Calculations on rutile-type zinc fluoride with DFT (r2SCAN) yield a mean atomic volume of 11.5 Å^3/atom. When it is measured, the volume is 11.55 Å³/atom (diffraction).

Calculations on trigonal Hg1 Mg1 S3 Zn1 (space group No. 156) with PET-OMAD-S+D3(BJ) (machine-learned potential) yield a mean atomic volume of 21.6 Å^3/atom.

Calculations on orthorhombic In1 Sb1 Se1 Te2 (space group No. 44) with PET-OMAD-S (machine-learned potential) yield a mean atomic volume of 28.4 Å^3/atom.

With DFT-PBEsol, we obtain for ScAlN2 (space group P-4m2) a mean atomic volume of 12.3 Å^3/atom.

Calculations on triclinic K1 Li6 Na1 O8 Pb2 (space group No. 1) with DFT (r2SCAN) yield a mean atomic volume of 11.9 Å^3/atom.

Calculations on monoclinic ordered Mg$_{0.8}$Zn$_{0.2}$O (space group No. 12) with MACE-MPA-0 (machine-learned potential) yield a mean atomic volume of 9.7 Å^3/atom.

Calculations on monoclinic ordered In$_{0.75}$Ga$_{0.25}$N (space group No. 12) with DFT-PBEsol yield a mean atomic volume of 11.8 Å^3/atom.

With PBE+D3(BJ), we obtain for triclinic Hf4 S4 Se3 Te1 (space group No. 1) (remark: doubtful: it relaxed to a cell whose proportions differ from the given one's by over 8%) a mean atomic volume of 23.8 Å^3/atom.